First-principles data

- SrScAgTe3 (space group Cmcm): MACE-MPA-0+D3(BJ) (machine-learned potential) bulk modulus K 41 GPa
- Mo4Au3O12 (space group Im-3): SOGGA N(E) within ~0.4 eV of E<sub>F</sub> 0.301 states/eV per atom
- tetragonal Nb2 Si2 Ta1 (space group P4/mbm), biaxial ε<sub>∥</sub> = -0.8%, (110) plane: r2SCAN a-axis lattice constant 6.699 Å, lattice parameter c 3.475 Å, ρ<sub>calc</sub> 9.009 g cm⁻³, average nearest-neighbor distance 2.522 Å, shortest center-to-vertex distance in the Si coordination polyhedron 2.399 Å, longest Si–neighbour distance in the first coordination sphere 2.674 Å
- cubic Ba2 Fe1 O6 Pb1 (space group Fm-3m): CHGNet 0.3.0 (machine-learned potential) (remark: not the ground state) atomic volume 14.7 Å³ per atom
- VPd3 (space group P63/mmc): r2SCAN a-axis lattice constant 5.473 Å, lattice parameter c 4.458 Å, ρ<sub>calc</sub> 10.63 g cm⁻³, average nearest-neighbor distance 2.703 Å
- monoclinic indium tantalate, biaxial ε<sub>∥</sub> = +2%, (010) plane: mBJ (remark: doubtful) directionally averaged hole effective mass (harmonic mean) 2.437 m_e
- trigonal Pb3 S2 Se4 Zn3 (space group P3m1): PBEsol directionally averaged hole effective mass (harmonic mean) 1.224 m_e
- trigonal Al3 Co4 Ti2 (space group P-3m1): r2SCAN bulk modulus K 148 GPa
- tetragonal Bi1 I1 Zn2 (space group P4/mmm): HSE06 N(E) within ~0.2 eV of E<sub>F</sub> 0.253 states/eV per atom, average Fermi velocity 10.94 10⁵ m/s
- tetragonal Br1 Cs2 F6 Fe1 (space group I4/mmm), uniaxially strained by +1.2% along [110]: rMS-RPBEl largest local spin magnetic moment μ<sub>spin</sub> 2.761 μB
- GdCoPb5 (space group P4/mmm), +2% biaxial strain in the (001) plane: HISS N(E) within ~0.2 eV of E<sub>F</sub> 0.401 states/eV per atom, spin polarization around the Fermi energy 5.46 %, largest local spin magnetic moment μ<sub>spin</sub> 7.205 μB
- rhombohedral sodium chromate (space group R-3), biaxial ε<sub>∥</sub> = -1%, (0001) plane: r2SCAN strain perpendicular to the (0001) plane 0.676 %
- orthorhombic Br4 Hg1 Na2 (space group Cmmm): BEEF-vdW formation energy -1.24 eV/atom
- monoclinic F6 H1 Pd1 (space group C2/m), +1.5% biaxial strain in (001), no Poisson relaxation: r2SCAN+D3(BJ) (remark: doubtful: the average over energy may be far from the value at the Fermi level itself, and can even change the other way) N(E) within ~0.2 eV of E<sub>F</sub> 0.677 states/eV per atom
- tetragonal Ag1 Al3 Ba2 In4 (space group P-4m2): HSE06 (remark: doubtful) N(E) within ~0.2 eV of E<sub>F</sub> 0.280 states/eV per atom
- cubic Co1 Ta1 (space group Pm-3m), biaxial ε<sub>∥</sub> = -1%, (001) plane: r2SCAN (remark: not the ground state) N(E) within ~0.2 eV of E<sub>F</sub> 0.313 states/eV per atom, average Fermi velocity 4.727 10⁵ m/s, spin polarization around the Fermi energy 38.19 %, largest local spin magnetic moment μ<sub>spin</sub> 1.671 μB, orbital magnetic moment of the most magnetic element 0.095 μB, strain energy E<sub>s</sub> 2.958 meV per atom
- orthorhombic Al5 Zn1 (space group Pmma): HSE12s atomic volume 16.4 Å³ per atom
- Li2HCl (space group R-3m), +3% biaxial strain in the (0001) plane, other dimensions held: PBEsol average nearest-neighbor distance 2.347 Å, shortest center-to-vertex distance in the Li coordination polyhedron 2.302 Å, longest Li–neighbour distance in the first coordination sphere 2.482 Å
- tetragonal Ti2 W1 Zr1 (space group P4/mmm): RPA@r2SCAN formation energy 0.10 eV/atom
- tetragonal Ni4 Pt1 Si6 W1 (space group P4mm): HSE06 computed energy band gap 0.00 eV
- tetragonal Ba2 Cd1 F6 (space group I4/mmm): vdW-DF2 formation energy -3.80 eV/atom
- thortveitite-type indium disilicate: TPSS atomic volume 12.3 Å³ per atom; vs lab value: volume = 11.89 Å³/atom (300 K, diffraction)
- monoclinic As2 Cs1 O7 V1 (space group C2), biaxial ε<sub>∥</sub> = +1.5%, (010) plane: r2SCAN net magnetization 0.18 μB per atom
- orthorhombic tungsten phosphide, uniaxially strained by +0.75% along [010]: PBEsol N(E) within ~0.2 eV of E<sub>F</sub> 0.397 states/eV per atom, strain energy E<sub>s</sub> 0.624 meV per atom, axial stress under uniaxial loading (tensile positive) 1.961 GPa
- triclinic ordered Al<sub>0.75</sub>In<sub>0.25</sub>PS<sub>3</sub>Se (space group P1): PBEsol directionally averaged hole effective mass (harmonic mean) 0.803 m_e, median optical transition energy 5.406 eV
- triclinic C<sub>10</sub>H<sub>14</sub>O<sub>4</sub>Pt (space group P-1), under an applied pressure of 1.5 GPa: TASK (remark: doubtful) directionally averaged hole effective mass (harmonic mean) 2.174 m_e
- monoclinic ordered In<sub>0.75</sub>Al<sub>0.25</sub>Sb (space group P2/m): PBEsol a-axis lattice constant 7.261 Å, lattice constant b 4.198 Å, lattice parameter c 7.358 Å, ρ<sub>calc</sub> 6.733 g cm⁻³, average nearest-neighbor distance 2.918 Å, conventional unit cell angle β 109.3 deg
- V4Pt3Co (space group P4/mmm), on the lattice of V4Ru3Co: optPBE-vdW net magnetization 0.08 μB per atom
- tetragonal CH<sub>4</sub>N<sub>2</sub>Se (space group P-42<sub>1</sub>m), biaxial ε<sub>∥</sub> = +2%, (001) plane: r2SCAN+D3(BJ) computed minimum direct band gap 3.938 eV
- orthorhombic Cu1 Mo1 Ru1 W1 (space group Pmm2), under an applied pressure of 5 GPa: PBEsol N(E) within ~0.2 eV of E<sub>F</sub> 0.734 states/eV per atom, average Fermi velocity 4.007 10⁵ m/s
- orthorhombic Ir3 Mo1 (space group Cmcm), in the MnIr<sub>3</sub> lattice: PBEsol average nearest-neighbor distance 2.636 Å, ⟨d⟩ from the Mo site to its 12 NNs 2.663 Å
- tetragonal Al1 Au2 Ga1 Y1 (space group P4/nmm), biaxial ε<sub>∥</sub> = +1.6%, (001) plane: r2SCAN N(E) within ~0.2 eV of E<sub>F</sub> 0.433 states/eV per atom, average in-plane stress (tensile positive) 1.560 GPa